Computed values

Formula; Symmetry; Case; Method; Calculated Eg [eV]; experimental value
Ba2SnTe3; C2/c; -1.5% biaxial strain in the (001) plane; GLLB-SC; 2.78; -
Zn2MoO4; C2/c; -1.2% uniaxial strain along [010]; WC; 0.63; -
SrFeRhAs2; C2; -; vdW-DF-cx; 0.00; -
C2N2; Pbca; -; HSE06+D3; 6.26; -
ordered CsI1.5Br0.5; C2/m; -; TASK; 1.53; -
r-BN; R3m; -; GFN1-xTB (tight binding); 4.03; optical gap = 5.95 eV (3-layer polytype, 8 K, micro-photoluminescence)
AgC2N3; Cmcm; -; LDA; 2.10; -
InGaAl3Sb5; Cm; +1.6% biaxial strain in the (001) plane, other dimensions held; HSE06; 1.12; -
Cs2SrBe2F8; R-3m; -; HSE06; 9.08; -
Bi4Se4TeS; C2/m; -; HSE06; 0.86; -
CH2ClI; Pna21; +0.5% biaxial strain in the (001) plane; HSE06+D3(BJ); 4.71; -
AgHF2; P63/mmc; +0.8% biaxial strain in the (0001) plane; GLLB-SC; 4.75; -